PBEsol run on NbNiSi (F4̄3m), -0.75% biaxial strain in the (111) plane finished: cell volume per atom = 14.7 Å3/atom
LDA run on CaAg2GeO4 (I-42m), +1.6% uniaxial strain along [100] finished: cell volume per atom = 14.6 Å3/atom
LDA run on Ta₂Mo₂O₁₁ (R3̄m), at 4 GPa finished: cell volume per atom = 13.1 Å3/atom
PBE run on WC-type molybdenum phosphide, +1.2% biaxial strain in the (0001) plane finished: cell volume per atom = 14.9 Å3/atom; vs lab value: unstrained MoP (P-6m2): volume 14.35 Å³/atom (diffraction)
PET-OMAD-S (machine-learned potential) run on Ga₃Al₂N₅ (I4̄m2) finished: cell volume per atom = 11.0 Å3/atom
RPBE run on Rh2NiCu2Al5 (C2/m), -0.8% uniaxial strain along [010] finished: cell volume per atom = 14.4 Å3/atom
PBE run on MgCd₅S₃Te₃ (Pm), +2.4% biaxial strain in the (001) plane finished: cell volume per atom = 30.9 Å3/atom
AM05 run on PdCoOS (R3m), -1.2% uniaxial strain along [0001] finished: cell volume per atom = 12.6 Å3/atom
revPBE+D3(BJ) run on Al₃P₂As (P3m1), +1.6% biaxial strain in the (0001) plane finished: cell volume per atom = 21.0 Å3/atom
PBE+D2 run on CuI (P-3m1) finished: cell volume per atom = 25.6 Å3/atom; vs lab value: CuI (F-43m): volume 29.08 Å³/atom (diffraction)
MACE-MPA-0 (machine-learned potential) run on CaZrO3 (Pnma) finished: cell volume per atom = 13.4 Å3/atom; vs lab value: volume 12.87 Å³/atom (diffraction)
Tersoff (force field) run on Si₇C (P4̄3m) finished: cell volume per atom = 17.0 Å3/atom
r2SCAN+rVV10 run on Pt2Si (P63/mmc), at 4 GPa finished: cell volume per atom = 14.5 Å3/atom; vs lab value: Pt2Si (I4/mmm) at ambient pressure: volume 15.49 Å³/atom (diffraction)
SevenNet-0 (machine-learned potential) run on Cr₂PCl (P4̄m2) finished: cell volume per atom = 20.5 Å3/atom
PET-OMAD-S+D3(BJ) (machine-learned potential) run on indium nitride finished: cell volume per atom = 15.2 Å3/atom; vs lab value: volume 15.39 Å³/atom (diffraction)
PBE run on WTeO₆ (R3̄) finished: cell volume per atom = 12.8 Å3/atom
PBEsol run on Mg2SnSiN4 (I-4), -3% biaxial strain in the (001) plane finished: cell volume per atom = 11.9 Å3/atom
PBE run on lead palladium oxide (Imma) finished: cell volume per atom = 15.8 Å3/atom; vs lab value: volume 15.05 Å³/atom (diffraction)
rVV10 run on Ti₂CS₂ (I4/mmm) finished: cell volume per atom = 17.9 Å3/atom
PBEsol run on body-centered tetragonal tin (I4/mmm), +1.2% biaxial strain in the (110) plane finished: cell volume per atom = 26.7 Å3/atom; vs lab value: unstrained Sn (I4/mmm): volume 29.51 Å³/atom (diffraction)
PBE+D3(BJ) run on SnGeSe₄ (C2) finished: cell volume per atom = 23.8 Å3/atom
GFN1-xTB (tight binding) run on Ga₄PAs₃ (Amm2) finished: cell volume per atom = 23.6 Å3/atom
PBE run on SbAlP₂ (R3m) finished: cell volume per atom = 26.8 Å3/atom
PBE+U run on GdYV₂O₈ (I4̄m2) finished: cell volume per atom = 14.0 Å3/atom
PBEsol run on wurtzite aluminum antimonide (P6₃mc) finished: cell volume per atom = 29.1 Å3/atom; vs lab value: AlSb (F-43m): volume 28.86 Å³/atom (diffraction)
EAM (force field) run on W₂Mo₅ (C2/m), at 7.5 GPa finished: cell volume per atom = 15.4 Å3/atom
PET-OMat-S (machine-learned potential) run on rock-salt vanadium nitride (Fm3̄m) finished: cell volume per atom = 8.8 Å3/atom; vs lab value: volume 8.82 Å³/atom (293 K, diffraction)
LDA run on CSi3 (R3m) finished: cell volume per atom = 14.1 Å3/atom
PBEsol run on YCu₄Al₈ (I4/mmm), -1.5% biaxial strain in the (001) plane finished: cell volume per atom = 14.6 Å3/atom
PET-MAD-S 1.6 (machine-learned potential) run on InLiO (P4/mmm), -0.8% biaxial strain in the (110) plane finished: cell volume per atom = 13.0 Å3/atom
PBEsol run on Mn₂FePtZn₄ (Pmmm), +1% uniaxial strain along [100] finished: cell volume per atom = 13.1 Å3/atom
PBEsol run on perovskite potassium zinc fluoride (Pm3̄m) finished: cell volume per atom = 13.3 Å3/atom; vs lab value: volume 13.29 Å³/atom (diffraction)